When NaGaSe2 (space group I-42d) is calculated with PET-MAD-S 1.6 (machine-learned potential), the frequency of the lowest Γ-point optical mode (negative values denote imaginary frequencies) is 55.87 cm⁻¹. We ran PBEsol on CdO (space group I4/m) (+3.6% axial strain along [100] at fixed cross-section) and found that its frequency of the lowest Γ-point optical mode (negative values denote imaginary frequencies) is 45.28 cm⁻¹. We ran PET-OMAD-S (machine-learned potential) on ordered Sn0.4375Si0.5625 (space group R3m) and found that its frequency of the lowest Γ-point optical mode (negative values denote imaginary frequencies) is 20.73 cm⁻¹. When Mn2N (space group P6_3/mmc) (pressure: 2 GPa) is calculated with PET-OMat-S (machine-learned potential), the frequency of the lowest Γ-point optical mode (negative values denote imaginary frequencies) is 168.9 cm⁻¹. We ran r2SCAN on Pb5SSe3Te (space group I4mm) (uniaxially strained by -0.75% along [001]) and found that its frequency of the lowest Γ-point optical mode (negative values denote imaginary frequencies) is -61.63 cm⁻¹. When LuIn6GaN8 (space group P3m1) is calculated with PBEsol, the frequency of the lowest Γ-point optical mode (negative values denote imaginary frequencies) is 34.28 cm⁻¹, the lattice thermal conductivity at 300 K, averaged over x, y and z is 40.90 W/(m·K), the phonon thermal conductivity κ_ph in the plane normal to c at 300 K is 49.09 W/(m·K), the lattice thermal conductivity in the c direction at 300 K is 24.53 W/(m·K) and the Tr(κ_L)/3 at 300 K with zero isotopic mass variance is 41.35 W/(m·K). We ran PET-OMAD-S (machine-learned potential) on LaRhSi3 (space group I4mm) and found that its frequency of the lowest Γ-point optical mode (negative values denote imaginary frequencies) is 118.3 cm⁻¹. We ran PET-OMat-S (machine-learned potential) on Ba3PtAu2Sb3 (space group R32) (constrained to the Ba3PtAu2As3 lattice) and found that its frequency of the lowest Γ-point optical mode (negative values denote imaginary frequencies) is 34.47 cm⁻¹. We ran r²SCAN+rVV10 on W3MoSe2Te6 (space group P3m1) (uniaxially strained by +1.2% along [1-100]) and found that its frequency of the lowest Γ-point optical mode (negative values denote imaginary frequencies) is 15.24 cm⁻¹. We ran HISS on Nb3Au (space group Pm-3n) (+3% biaxial strain in the (111) plane) and found that its frequency of the lowest Γ-point optical mode (negative values denote imaginary frequencies) is 64.27 cm⁻¹. We ran HSE12 on MgYAu2Cd2 (space group P-3m1) (+0.5% isotropic strain within the (0001) plane) and found that its frequency of the lowest Γ-point optical mode (negative values denote imaginary frequencies) is 49.75 cm⁻¹. When MoIr2Al (space group P4/mmm) (constrained to the MoNi2Al lattice) is calculated with PBEsol, the frequency of the lowest Γ-point optical mode (negative values denote imaginary frequencies) is 144.0 cm⁻¹. We ran r2SCAN on Mg2Zn3STe4 (space group R3m) (+0.5% biaxial strain in the (11-20) plane) and found that its frequency of the lowest Γ-point optical mode (negative values denote imaginary frequencies) is 30.54 cm⁻¹, its mean clamped-ion dielectric constant is 6.362 and its static refractive index n(0) averaged over directions is 2.522. When Cs2MgH4 (space group I4/mmm) (+1.6% uniaxial strain along [100], other dimensions held) is calculated with SevenNet-l3i5+D3(BJ) (machine-learned potential), the frequency of the lowest Γ-point optical mode (negative values denote imaginary frequencies) is -249.8 cm⁻¹. We ran r²SCAN+D3(BJ)-ATM on AgGaI4 (space group I-4) (pressure: 3 GPa) and found that its frequency of the lowest Γ-point optical mode (negative values denote imaginary frequencies) is 39.72 cm⁻¹, its mean clamped-ion dielectric constant is 5.002, its static refractive index n(0) averaged over directions is 2.236 and its birefringence (n_e − n_o) is 0.018. When TaAgPtZn (space group I-4m2) is calculated with PET-OMat-S (machine-learned potential), the frequency of the lowest Γ-point optical mode (negative values denote imaginary frequencies) is 94.02 cm⁻¹. When Cu2HgSnS4 (space group I-42m) is calculated with PBEsol, the frequency of the lowest Γ-point optical mode (negative values denote imaginary frequencies) is 45.15 cm⁻¹. When V6PdSi (space group Pm-3) is calculated with LDA, the frequency of the lowest Γ-point optical mode (negative values denote imaginary frequencies) is 139.6 cm⁻¹. We ran PBEsol on Na2ZnSiSe2S2 (space group C2) and found that its frequency of the lowest Γ-point optical mode (negative values denote imaginary frequencies) is 64.37 cm⁻¹, its mean clamped-ion dielectric constant is 5.121 and its static refractive index n(0) averaged over directions is 2.263. When MoN2 (space group P63/mmc) is calculated with PBEsol, the frequency of the lowest Γ-point optical mode (negative values denote imaginary frequencies) is 161.8 cm⁻¹, the lattice thermal conductivity at 300 K, averaged over x, y and z is 126.6 W/(m·K), the phonon thermal conductivity κ_ph in the plane normal to c at 300 K is 119.7 W/(m·K), the lattice thermal conductivity in the c direction at 300 K is 140.2 W/(m·K) and the Tr(κ_L)/3 at 300 K with zero isotopic mass variance is 178.3 W/(m·K). We ran SevenNet-l3i5+D3(BJ) (machine-learned potential) on Cd6S2Te3Se (space group P1) (constrained to the Hg6S2Te3Se lattice) and found that its frequency of the lowest Γ-point optical mode (negative values denote imaginary frequencies) is 28.18 cm⁻¹. We ran PET-OMat-S (machine-learned potential) on Sc3Co6CdIn2 (space group C2/m) and found that its frequency of the lowest Γ-point optical mode (negative values denote imaginary frequencies) is 72.07 cm⁻¹. When Zr2Ti2GeSi (space group P4mm) (-1% biaxial strain in the (001) plane) is calculated with HSE06, the frequency of the lowest Γ-point optical mode (negative values denote imaginary frequencies) is 139.9 cm⁻¹. We ran PBEsol on LiNb3O8 (space group Cm) (pressure: 2 GPa) and found that its frequency of the lowest Γ-point optical mode (negative values denote imaginary frequencies) is 70.26 cm⁻¹, its mean clamped-ion dielectric constant is 4.954 and its static refractive index n(0) averaged over directions is 2.226. We ran PET-OMat-S (machine-learned potential) on Ca3Cd2Sb4 (space group C2/m) and found that its frequency of the lowest Γ-point optical mode (negative values denote imaginary frequencies) is 39.38 cm⁻¹. When K2TlVSe4 (space group I-42m) is calculated with PET-OMat-S+D3(BJ) (machine-learned potential), the frequency of the lowest Γ-point optical mode (negative values denote imaginary frequencies) is 40.32 cm⁻¹. When ScZr2Al (space group P4/mmm) is calculated with HSE06, the frequency of the lowest Γ-point optical mode (negative values denote imaginary frequencies) is 130.2 cm⁻¹. When NbNi2In (space group P4/mmm) is calculated with PBEsol, the frequency of the lowest Γ-point optical mode (negative values denote imaginary frequencies) is 100.4 cm⁻¹. We ran PBEsol on HgSe (space group P3221) and found that its frequency of the lowest Γ-point optical mode (negative values denote imaginary frequencies) is 26.44 cm⁻¹. When MgHgSi2P4 (space group I-4) is calculated with r2SCAN, the frequency of the lowest Γ-point optical mode (negative values denote imaginary frequencies) is 70.05 cm⁻¹, the lattice thermal conductivity at 300 K, averaged over x, y and z is 7.195 W/(m·K), the phonon thermal conductivity κ_ph in the plane normal to c at 300 K is 7.351 W/(m·K), the lattice thermal conductivity in the c direction at 300 K is 6.883 W/(m·K) and the Tr(κ_L)/3 at 300 K with zero isotopic mass variance is 7.288 W/(m·K). When Zr3SSe5 (space group P3m1) (-1% isotropic strain within the (0001) plane) is calculated with HSE06+D3(BJ), the frequency of the lowest Γ-point optical mode (negative values denote imaginary frequencies) is 28.80 cm⁻¹. When Bi2O2Se (space group I4/mmm) is calculated with r2SCAN, the frequency of the lowest Γ-point optical mode (negative values denote imaginary frequencies) is 20.44 cm⁻¹, the lattice thermal conductivity at 300 K, averaged over x, y and z is 1.812 W/(m·K), the phonon thermal conductivity κ_ph in the plane normal to c at 300 K is 2.200 W/(m·K), the lattice thermal conductivity in the c direction at 300 K is 1.034 W/(m·K) and the Tr(κ_L)/3 at 300 K with zero isotopic mass variance is 1.817 W/(m·K). When Bi2O2Se (I4/mmm) is measured, the thermal conductivity is 1 W/(m K) (polycrystal, 295 K, measured total), the thermal conductivity is 1.74 W/(m K) (single crystal, in the basal plane, 300 K, frequency-domain thermoreflectance) and the thermal conductivity is 0.92 W/(m K) (single crystal, along c, 300 K, frequency-domain thermoreflectance).